DFT results

Formula & Space group & Case & Functional & Result & lab value \\
\hline
Rh3Ca2As & R-3m & - & optB88-vdW & density of states within about 0.2 eV of the Fermi level 0.526 states/eV per atom & - \\
MgCaSrAsSb & Cmc2_1 & - & DFT-PBEsol & shear modulus (Hill average) 24.67 GPa; Young's modulus (Hill average) 61.40 GPa; Poisson's ratio (Hill average) 0.244; longitudinal speed of sound in a polycrystal 4.250 km/s; transverse speed of sound in a polycrystal 2.472 km/s; elastic Debye temperature 266.7 K & - \\
CaLi2I4 & C2/m & - & DFT-r2SCAN & volume 37.0 Å³ per atom & - \\
calcium metagermanate perovskite & Pnma & +1% uniaxial deformation along [001] & DFT-PBEsol & volume 10.4 Å³ per atom & unstrained CaGeO3 (Pnma): volume = 10.32 Å³/atom (diffraction) \\
Sc2Te & I4/mmm & -1.5% biaxial strain in the (001) plane & DFT-r2SCAN & lowest optical phonon at the zone centre (negative if imaginary) 90.97 cm⁻¹ & - \\
ordered Cd0.5Mg0.5S0.75Se0.25 & Pmm2 & - & TM & formation energy -1.00 eV per atom & - \\
YScSe3 & P2_1/m & - & DFT-r2SCAN & lowest optical phonon at the zone centre (negative if imaginary) 46.21 cm⁻¹ & - \\
ordered Sc0.125Ga0.75Al0.125N & P-42m & - & DFT-r2SCAN & formation energy -0.89 eV per atom & - \\
TaLaBa2O6 & R-3 & ε_biax = -1% in the (0001) plane & HSEsol & calculated band gap 5.14 eV & - \\
TiGeSi2O8 & Immm & +1.6% (001) biaxial strain, out-of-plane dimension fixed & MVS & calculated smallest direct gap 2.173 eV & - \\
Ga3AgAs2Se2 & P-4m2 & - & DFT-r2SCAN & calculated band gap 0.45 eV & - \\
HfTi2WN4 & Pmm2 & - & SevenNet-0 (machine-learned potential) & shear modulus (Hill average) 113.8 GPa; Young's modulus (Hill average) 302.9 GPa; Poisson's ratio (Hill average) 0.331; longitudinal speed of sound in a polycrystal 6.576 km/s; transverse speed of sound in a polycrystal 3.306 km/s; elastic Debye temperature 508.1 K & - \\
CuAuSr2 & Fm-3m & - & DFT-HSE06 & calculated band gap 0.00 eV & - \\
BiSb3Te6 & Cm & - & MACE-MPA-0+D3(BJ) (machine-learned potential) & highest zone-centre vibration of the computed cell 175.5 cm⁻¹; energy of mixing from Sb2Te3 and Bi2Te3 in the P-3m1 structure 1.262 meV/atom & - \\
RhSrGe3 & I4mm & - & vdW-DF2 & volume 22.9 Å³ per atom & - \\
Y2PtAg & P4/mmm & - & DFT-PBEsol & formation energy -0.77 eV per atom & - \\